{"compound": "NiPt", "space_group": "C2/m", "method": "HSE", "remark": "doubtful: the run may have ended in a false, metastable or unconverged electronic or spin state", "density of states N(E) averaged over approximately EF ± 0.4 eV [states/eV per atom]": 0.381, "degree of spin polarisation around EF [%]": -34.15, "maximum spin magnetic moment on a single atom [Bohr magnetons]": 1.207, "measured": "Ni0.5Pt0.5 (alloy, Fm-3m): ordered moment = 0.28 μB (for Ni, magnetic diffuse neutron scattering)"}
{"compound": "Ti2NbPt3(001) slab", "space_group": "Imma", "system": "17.7 Å thin film", "method": "r²SCAN", "average nearest-neighbour interatomic distance [Å]": 2.751, "slab thickness between the outermost nuclei [Å]": 16.07, "minimum nearest-neighbour distance [Å]": 2.706}
{"compound": "TaNb2Mo3", "space_group": "Pmma", "method": "SevenNet-0 (machine-learned potential)", "bulk modulus B0 [GPa]": 225}
{"compound": "In5GaAs4Sb2", "space_group": "Pmm2", "system": "neutral arsenic vacancy defect (Vac_As) (site 2 of 4), 24-site supercell, all Δμ = 0 relative to the elemental phases", "method": "HSE", "remark": "doubtful: it includes the strain energy of another functional's geometry", "defect formation energy [eV]": 2.87}
{"compound": "ZrFe6Ge6", "space_group": "P6/mmm", "system": "neutral Ge vacancy (site 2 of 3), 39-atom cell, from the pure elements", "method": "GGA-PBEsol", "remark": "not the ground state", "defect formation energy [eV]": 2.02}
{"compound": "kesterite Cu2ZnGeS4", "space_group": "I-4", "system": "Ga substituting for Cu (site 1 of 2), 1 in 8", "method": "MACE-MPA-0 (machine-learned potential)", "energy of substitution [eV]": 0.60}
{"compound": "CaCu2Al2", "space_group": "I4/mmm", "system": "(100) surface, 6.2 Å film", "method": "HSE", "work function [eV]": 3.68}
{"compound": "NbSn3S7Se", "space_group": "P3m1", "method": "r²SCAN+D3(BJ)", "density of states N(E) averaged over approximately EF ± 0.4 eV [states/eV per atom]": 0.186}
{"compound": "MnPd6In", "space_group": "P4/mmm", "system": "neutral manganese vacancy defect (Vac_Mn), calculated in a cell of 32 atoms", "method": "MGGAC", "density of states N(E) averaged over approximately EF ± 0.4 eV [states/eV per atom]": 0.770, "degree of spin polarisation around EF [%]": -14.12, "net spin magnetisation per cell [Bohr magnetons]": 16.23, "maximum spin magnetic moment on a single atom [Bohr magnetons]": 4.193}
{"compound": "VCo3Ga2(110) slab", "space_group": "P4/mmm", "system": "3.8 Å thin film", "method": "r²SCAN", "remark": "doubtful", "average nearest-neighbour interatomic distance [Å]": 2.443, "slab thickness between the outermost nuclei [Å]": 2.307, "minimum nearest-neighbour distance [Å]": 2.375}
{"compound": "Fr2MgS2", "space_group": "Ibam", "system": "neutral Mg interstitial, 30-atom cell", "method": "r²SCAN0", "remark": "doubtful", "computed largest spacing between adjacent energy levels near the Fermi level [eV]": 2.295}
{"compound": "Au4Cu(001) slab", "space_group": "I4/mmm", "system": "9.7 Å thin film", "method": "rev-vdW-DF2", "density of states N(E) averaged over approximately EF ± 0.2 eV [states/eV per atom]": 0.279}
{"compound": "Cu3AgHg2Sn2S4Se4", "space_group": "P1", "method": "GAM", "energy of mixing ΔE_mix (reference states: Cu2HgSnS2Se2 and Ag2HgSnS2Se2, both in space group P1) [meV/atom]": 9.501}
{"compound": "TaCo2Ni", "space_group": "I-4m2", "system": "(100) surface, 9.0 Å film", "method": "LDA", "work function [eV]": 4.74}
{"compound": "Ba8AgAs5", "space_group": "I-4", "system": "neutral barium vacancy defect (Vac_Ba) (site 2 of 2), 28-site supercell, all Δμ = 0 relative to the elemental phases", "method": "MS0", "remark": "doubtful: it includes the strain energy of another functional's geometry", "defect formation energy [eV]": 1.93}
{"compound": "In7AsSb6", "space_group": "R3m", "method": "r²SCAN", "density of states N(E) averaged over approximately EF ± 0.4 eV [states/eV per atom]": 0.060}
{"compound": "La2RhNiB2N2", "space_group": "P-4m2", "system": "neutral nickel vacancy defect (Vac_Ni), calculated in a cell of 32 atoms", "method": "TM", "density of states N(E) averaged over approximately EF ± 0.4 eV [states/eV per atom]": 0.339}
{"compound": "MgZnO2", "space_group": "Pmma", "method": "r²SCAN", "computed energy band gap [eV]": 3.22, "measured": "MgZnO2 (alloy, P63mc): band gap = 4.5 eV (film)"}
{"compound": "CrTaC2(110) slab", "space_group": "P4/mmm", "system": "6.5 Å thin film", "method": "HSE", "computed energy band gap [eV]": 0.00}
{"compound": "wurtzite InAs", "space_group": "P63mc", "system": "Ta substituting for In, 12.5% Ta", "method": "SCAN", "net spin magnetisation per cell [Bohr magnetons]": 1.969, "maximum spin magnetic moment on a single atom [Bohr magnetons]": 1.103}
{"compound": "vacancy-ordered double perovskite K2TiCl6(111) slab", "space_group": "Fm-3m", "system": "22.5 Å thin film", "method": "LDA", "remark": "doubtful: it includes the strain energy of another functional's geometry", "surface energy σ [J/m²]": 0.10}
{"compound": "Zr3Rh2AuAl3(10-10) slab", "space_group": "P-62m", "system": "12.5 Å thin film", "method": "HSE", "work function [eV]": 3.86}
{"compound": "FeCoPt4Ni2(100) slab", "space_group": "I4/mmm", "system": "7.6 Å thin film", "method": "HSE", "density of states N(E) averaged over approximately EF ± 0.2 eV [states/eV per atom]": 0.296, "degree of spin polarisation around EF [%]": -30.17, "maximum spin magnetic moment on a single atom [Bohr magnetons]": 3.696}
{"compound": "Ag6GeSO8", "space_group": "I41/amd", "system": "tellurium-for-silver substitution (Te_Ag) (5-fold site), 1/12 substitution", "method": "r²SCAN", "cell length a [Å]": 6.996, "c [Å]": 18.67, "mean dopant-site bond length (CN = 2) [Å]": 2.218, "change in average atomic volume [%]": 2.422}